According to PET-OMat-S (machine-learned potential), Ir₅Ru₉ (P3m1, #156) has a VRH shear modulus G of 156.0 GPa, a Young's modulus (Voigt–Reuss–Hill average) of 400.6 GPa, an elastic tensor component C11 of 547.5 GPa, an elastic tensor component C12 of 182.7 GPa, an elastic tensor component C13 of 182.6 GPa and an elastic tensor component C33 of 595.9 GPa.
According to SevenNet-l3i5 (machine-learned potential), Ag₂MgBa₃ (P4/mmm, #123) has a VRH shear modulus G of 10.42 GPa, a Young's modulus (Voigt–Reuss–Hill average) of 26.73 GPa, an elastic tensor component C11 of 37.66 GPa, an elastic tensor component C12 of 11.31 GPa, an elastic tensor component C13 of 14.06 GPa and an elastic tensor component C33 of 30.31 GPa.
According to DFT (PBEsol), PtAgRbF₆ (P312, #149) has a VRH shear modulus G of 7.42 GPa, a Young's modulus (Voigt–Reuss–Hill average) of 20.04 GPa, an elastic tensor component C11 of 44.69 GPa and an elastic tensor component C12 of 32.28 GPa.
At the MACE-MPA-0 (machine-learned potential) level, Ti₃HfMg₂O₁₀ (Cm, #8) shows a VRH shear modulus G of 68.32 GPa, a Young's modulus (Voigt–Reuss–Hill average) of 177.6 GPa and a ν_H of 0.300.
According to PET-MAD-S 1.6 (machine-learned potential), Ga₃Ag₂Ba (P6/mmm, #191) has a VRH shear modulus G of 26.04 GPa, a Young's modulus (Voigt–Reuss–Hill average) of 68.00 GPa, an elastic tensor component C11 of 87.27 GPa, an elastic tensor component C12 of 38.92 GPa, an elastic tensor component C13 of 40.81 GPa and an elastic tensor component C33 of 113.5 GPa.
According to DFT (PBEsol), Be₂Ge₂PSb₂As (P1, #1) has a VRH shear modulus G of 46.72 GPa, a Young's modulus (Voigt–Reuss–Hill average) of 114.2 GPa, a max. Γ phonon freq. (computed cell) of 587.9 cm⁻¹, a formation energy referenced to the C2 phases of Be₂Ge₂PAs₃ and Be₂Ge₂PSb₃ of 3.863 meV/atom, a ν_H of 0.223 and a speed of sound (longitudinal, polycrystalline) of 5.139 km/s.
At the DFT (PBEsol) level, In4AlAs3Sb2 (Cm) shows a VRH shear modulus G of 25.43 GPa, a Young's modulus (Voigt–Reuss–Hill average) of 65.55 GPa, a ν_H of 0.289, a Vickers hardness (empirical model) of 3.840 GPa, a speed of sound (longitudinal, polycrystalline) of 3.986 km/s and a speed of sound (shear waves, polycrystal) of 2.172 km/s.
At the PET-MAD-S 1.6 (machine-learned potential) level, Hf₂Mg₃ (R3̄m, #166) shows a VRH shear modulus G of 20.55 GPa, a Young's modulus (Voigt–Reuss–Hill average) of 54.72 GPa, an elastic tensor component C11 of 104.5 GPa, an elastic tensor component C12 of 37.36 GPa, an elastic tensor component C13 of 21.84 GPa and an elastic tensor component C33 of 114.9 GPa.
At the PET-OMat-S (machine-learned potential) level, La₄CaN₄ (I4/m, #87) shows a VRH shear modulus G of 41.69 GPa, a Young's modulus (Voigt–Reuss–Hill average) of 105.2 GPa, an elastic tensor component C11 of 108.1 GPa, an elastic tensor component C12 of 45.25 GPa, an elastic tensor component C13 of 55.44 GPa and an elastic tensor component C33 of 142.1 GPa.
According to DFT-LDA, Zn₃BeTe₂S₂ (Cmm2, #35) has a VRH shear modulus G of 34.63 GPa, a Young's modulus (Voigt–Reuss–Hill average) of 89.34 GPa, a max. Γ phonon freq. (computed cell) of 487.4 cm⁻¹, a formation energy referenced to the P4̄3m phases of BeZn₃Te₄ and BeZn₃S₄ of 70.42 meV/atom, a ν_H of 0.290 and a speed of sound (longitudinal, polycrystalline) of 4.758 km/s.
At the PET-OMat-S (machine-learned potential) level, ScYSe₂ (R3m, #160) shows a VRH shear modulus G of 42.97 GPa, a Young's modulus (Voigt–Reuss–Hill average) of 108.8 GPa, an elastic tensor component C11 of 123.3 GPa, an elastic tensor component C12 of 45.77 GPa, an elastic tensor component C13 of 59.06 GPa and an elastic tensor component C33 of 126.2 GPa.
At the PET-OMAD-S (machine-learned potential) level, In₂AuPt₂La₃Mg (Amm2, #38) shows a VRH shear modulus G of 21.35 GPa, a Young's modulus (Voigt–Reuss–Hill average) of 58.72 GPa, a ν_H of 0.375, a speed of sound (longitudinal, polycrystalline) of 3.295 km/s, a speed of sound (shear waves, polycrystal) of 1.473 km/s and a Debye temperature from elastic constants of 172.5 K.
According to MACE-MPA-0 (machine-learned potential), Ni₅Co₄ (I4/mmm, #139) has a VRH shear modulus G of 111.8 GPa, a Young's modulus (Voigt–Reuss–Hill average) of 286.7 GPa, an elastic tensor component C11 of 395.6 GPa, an elastic tensor component C12 of 103.3 GPa, an elastic tensor component C13 of 168.4 GPa and an elastic tensor component C33 of 310.5 GPa.
According to MACE-MPA-0 (machine-learned potential), rock salt titanium carbide (Fm3̄m, #225) has a VRH shear modulus G of 204.0 GPa, a Young's modulus (Voigt–Reuss–Hill average) of 490.5 GPa, an elastic tensor component C11 of 604.6 GPa, an elastic tensor component C12 of 109.6 GPa, an elastic tensor component C44 of 179.2 GPa and a ν_H of 0.202. Measurements on it find a shear modulus of 186 GPa (single crystal, 298 K), a Young's modulus of 450 GPa, a C11 of 500 GPa, a C12 of 113 GPa (NaCl structure), a C44 of 175 GPa (NaCl structure) and a Poisson's ratio of 0.19 (bulk value).
According to r2SCAN meta-GGA, M-type yttrium tantalate has a VRH shear modulus G of 77.73 GPa, a Young's modulus (Voigt–Reuss–Hill average) of 201.4 GPa, a ν_H of 0.295, a speed of sound (longitudinal, polycrystalline) of 5.970 km/s, a speed of sound (shear waves, polycrystal) of 3.217 km/s and a Debye temperature from elastic constants of 463.1 K. Experimentally, YTaO4 (P2/c) has a Young's modulus of 182 GPa (film, nanoindentation).
According to vdW-DF2, AlMg₂NaSe₄ (I4̄2m, #121) has a VRH shear modulus G of 14.93 GPa, a Young's modulus (Voigt–Reuss–Hill average) of 39.68 GPa, an elastic tensor component C11 of 56.80 GPa, an elastic tensor component C12 of 30.44 GPa, an elastic tensor component C13 of 33.41 GPa and an elastic tensor component C33 of 42.11 GPa.
At the Stillinger-Weber (force field) level, Cd2Zn8Se7STe2 (C2) shows a VRH shear modulus G of 28.65 GPa, a Young's modulus (Voigt–Reuss–Hill average) of 75.37 GPa, a max. Γ phonon freq. (computed cell) of 412.1 cm⁻¹, a formation energy referenced to the Imm2 phases of CdZn₄Se₄Te and CdZn₄S₄Te of 0.760 meV/atom, a ν_H of 0.315 and a speed of sound (longitudinal, polycrystalline) of 4.445 km/s.
At the SevenNet-0 (machine-learned potential) level, Sn₃Y₂La₄N₂ (Imm2, #44) shows a VRH shear modulus G of 9.38 GPa, a Young's modulus (Voigt–Reuss–Hill average) of 26.48 GPa, a max. Γ phonon freq. (computed cell) of 449.9 cm⁻¹, a formation energy referenced to the I4/mmm phases of La₆Sn₃N₂ and Y₆Sn₃N₂ of 23.36 meV/atom, a ν_H of 0.411 and a speed of sound (longitudinal, polycrystalline) of 3.235 km/s.
According to N12, Sr₂Ba₂O₃ (Cmm2, #35) has a VRH shear modulus G of 12.13 GPa, a Young's modulus (Voigt–Reuss–Hill average) of 32.94 GPa, a max. Γ phonon freq. (computed cell) of 343.0 cm⁻¹, a formation energy referenced to the P4̄3m phases of Ba₄O₃ and Sr₄O₃ of 10.13 meV/atom, a ν_H of 0.358 and a speed of sound (longitudinal, polycrystalline) of 3.629 km/s.
At the MACE-MPA-0 (machine-learned potential) level, La4SnPbO10 (P2/m) shows a VRH shear modulus G of 54.63 GPa, a Young's modulus (Voigt–Reuss–Hill average) of 144.1 GPa, a max. Γ phonon freq. (computed cell) of 524.6 cm⁻¹, a formation energy referenced to the Pbam phases of La₂SnO₅ and La₂PbO₅ of 1.725 meV/atom, a ν_H of 0.319 and a speed of sound (longitudinal, polycrystalline) of 5.182 km/s.
According to MACE-MPA-0+D3(BJ) (machine-learned potential), Mg₂OS (I4̄2d, #122) has a VRH shear modulus G of 21.32 GPa, a Young's modulus (Voigt–Reuss–Hill average) of 58.40 GPa, an elastic tensor component C11 of 108.0 GPa, an elastic tensor component C12 of 63.90 GPa, an elastic tensor component C13 of 70.62 GPa and an elastic tensor component C33 of 71.48 GPa.
At the r2SCAN meta-GGA level, KLiTe (P4/nmm) shows a VRH shear modulus G of 12.81 GPa, a Young's modulus (Voigt–Reuss–Hill average) of 31.94 GPa, an elastic tensor component C11 of 42.50 GPa, an elastic tensor component C12 of 8.25 GPa, an elastic tensor component C13 of 14.03 GPa and an elastic tensor component C33 of 31.97 GPa.
At the MACE-MPA-0 (machine-learned potential) level, SnGeSeTe (Cc, #9) shows a VRH shear modulus G of 11.65 GPa, a Young's modulus (Voigt–Reuss–Hill average) of 30.22 GPa, a ν_H of 0.297, a speed of sound (longitudinal, polycrystalline) of 2.656 km/s, a speed of sound (shear waves, polycrystal) of 1.428 km/s and a Debye temperature from elastic constants of 154.7 K.
At the SevenNet-l3i5 (machine-learned potential) level, NbMoWC₃ (Pm, #6) shows a VRH shear modulus G of 162.3 GPa, a Young's modulus (Voigt–Reuss–Hill average) of 413.3 GPa, a ν_H of 0.273, a speed of sound (longitudinal, polycrystalline) of 7.020 km/s, a speed of sound (shear waves, polycrystal) of 3.922 km/s and a Debye temperature from elastic constants of 589.5 K.
According to PET-OMAD-S (machine-learned potential), Sn₆Ru₄Sc (I4̄2m, #121) has a VRH shear modulus G of 60.87 GPa, a Young's modulus (Voigt–Reuss–Hill average) of 158.2 GPa, an elastic tensor component C11 of 226.0 GPa, an elastic tensor component C12 of 71.04 GPa, an elastic tensor component C13 of 95.76 GPa and an elastic tensor component C33 of 207.6 GPa.
At the DFT (PBEsol) level, PbSnSSe (R-3m) shows a VRH shear modulus G of 32.18 GPa, a Young's modulus (Voigt–Reuss–Hill average) of 81.28 GPa, an elastic tensor component C11 of 97.71 GPa, an elastic tensor component C12 of 29.21 GPa, an elastic tensor component C13 of 44.48 GPa and an elastic tensor component C33 of 82.70 GPa.
At the MACE-MPA-0 (machine-learned potential) level, Ti2FeIr2PdZnGa (I212121) shows a VRH shear modulus G of 52.52 GPa, a Young's modulus (Voigt–Reuss–Hill average) of 143.9 GPa, a max. Γ phonon freq. (computed cell) of 264.6 cm⁻¹, a formation energy referenced to the P4̄m2 phases of Ti₂FeIr₂PdZn₂ and Ti₂FeIr₂PdGa₂ of -5.172 meV/atom, a ν_H of 0.370 and a speed of sound (longitudinal, polycrystalline) of 4.721 km/s.
According to PET-OMat-S (machine-learned potential), Zn₄CdSe₃Te₂ (Imm2, #44) has a VRH shear modulus G of 21.89 GPa, a Young's modulus (Voigt–Reuss–Hill average) of 56.87 GPa, a ν_H of 0.299, a speed of sound (longitudinal, polycrystalline) of 3.797 km/s, a speed of sound (shear waves, polycrystal) of 2.033 km/s and a Debye temperature from elastic constants of 224.9 K.
At the Stillinger-Weber (force field) level, Hg₂CdZn₂Se₂Te₃ (Cm, #8) shows a VRH shear modulus G of 21.04 GPa, a Young's modulus (Voigt–Reuss–Hill average) of 55.69 GPa, a max. Γ phonon freq. (computed cell) of 291.8 cm⁻¹, a formation energy referenced to the Cm phases of Cd₃Hg₂Se₂Te₃ and Zn₃Hg₂Se₂Te₃ of 1.715 meV/atom, a ν_H of 0.323 and a speed of sound (longitudinal, polycrystalline) of 3.459 km/s.
At the MACE-MPA-0 (machine-learned potential) level, CoRhMnTi (F4̄3m, #216) shows a VRH shear modulus G of 62.57 GPa, a Young's modulus (Voigt–Reuss–Hill average) of 169.4 GPa, an elastic tensor component C11 of 237.6 GPa, an elastic tensor component C12 of 170.7 GPa, an elastic tensor component C44 of 95.07 GPa and a ν_H of 0.354.
According to SevenNet-0 (machine-learned potential), Mo₈Ta (I4/mmm, #139) has a VRH shear modulus G of 31.46 GPa, a Young's modulus (Voigt–Reuss–Hill average) of 90.37 GPa, an elastic tensor component C11 of 288.2 GPa, an elastic tensor component C12 of 204.1 GPa, an elastic tensor component C13 of 208.0 GPa and an elastic tensor component C33 of 309.7 GPa.
At the MACE-MPA-0 (machine-learned potential) level, Co₃Mn (I4/mmm, #139) shows a VRH shear modulus G of 76.32 GPa, a Young's modulus (Voigt–Reuss–Hill average) of 193.5 GPa, an elastic tensor component C11 of 187.1 GPa, an elastic tensor component C12 of 114.6 GPa, an elastic tensor component C13 of 112.8 GPa and an elastic tensor component C33 of 194.1 GPa.